First-principles data

At the rVV10 level, C$_{6}$H$_{8}$B$_{2}$O$_{4}$ (P$\bar{1}$) ((010) plane strained biaxially by -1.2%) shows a calculated E$_{g}$^dir of 3.259 eV.
At the DFT-PBEsol level, Pb2ZrO2Se2 (I4/mmm) shows a Debye temperature derived from elastic moduli of 292.9 K.
According to hybrid DFT (HSE06), Sn$_{3}$Al$_{2}$Pd$_{3}$ (R$\bar{3}$m) (in the unit cell of Pd$_{3}$In$_{2}$Sn$_{3}$) has a calculated electronic band gap of 0.0 eV.
According to DFT (r2SCAN), Ag5Li3 (P4/mmm) (-0.5% biaxial strain in the (110) plane) has a (110) out-of-plane strain of 0.743 %.
At the MACE-MPA-0 (machine-learned potential) level, Pb$_{2}$V (P6$_{2}$22) (remark: not the ground state; doubtful: it relaxed to a cell whose proportions differ from the given one's by over 8%; without LO-TO splitting) shows a highest phonon wavenumber at q = 0 (without LO–TO splitting) of 119 cm-1.
According to DFT (LDA), FeKO$_{3}$ (Pm$\bar{3}$m) (spiral magnetic structure, 120° turn angle) has a net magnetic moment μ of 0.0 μB/atom.
According to hybrid DFT (HSE06), BaSbAs2 (C2/m) (+6.75% shear strain between [010] and [100]) has a density of states within about 0.2 eV of the Fermi energy of 0.021 states/eV per atom.
According to DFT (r2SCAN), Al$_{3}$Cu$_{4}$ (C2/m) has a mean atomic volume of 13 Å³ per atom.
According to MS1, In3GaAl2Sb6 (Cm) (Cm order with 50% unlike pairs) (remark: doubtful: it includes the strain energy of another functional's geometry) has an energy relative to the Pm ordering of -0.040 meV/atom.
At the DFT (r2SCAN) level, InRuMg (Amm2) shows a density of states within about 0.2 eV of the Fermi energy of 0.380 states/eV per atom.
At the DFT-PBEsol level, Hf3Ni3Ge2Si (P-62m) (on the lattice of Hf3Ti3Ge2Si) shows a density of states within about 0.2 eV of the Fermi energy of 0.435 states/eV per atom.
In experiments on V2O5 (Pmmn), the band gap is 2.17 eV (n-type, bulk oxide). At the GW (G₀W₀@HSE06) level, V$_{2}$O$_{5}$ (P$\bar{1}$) shows a calculated electronic band gap of 4.5 eV.
At the DFT (LDA) level, SnCo$_{2}$Pt$_{5}$ (I4/mmm) (remark: doubtful: it includes the strain energy of another functional's geometry) shows a ΔH$_{f}$ of -0.2 eV per atom.
Experiment gives CdSiAs2 (I-42d) a band gap of 1.55 eV. At the hybrid DFT (HSE06) level, CdSiAs2 (Fdd2) shows a calculated electronic band gap of 1.5 eV.
According to DFT (r2SCAN), HfTi3Si2Ge2 (Pm) has a ΔH$_{f}$ of -0.7 eV per atom.
At the PBEsol+DMFT level, Au$_{7}$Fe (I4/mmm) shows a maximum PM-phase persistent d-shell moment of 2.825 Bohr magnetons and a maximum short-time (τ = 0) d-shell moment of 2.890 Bohr magnetons.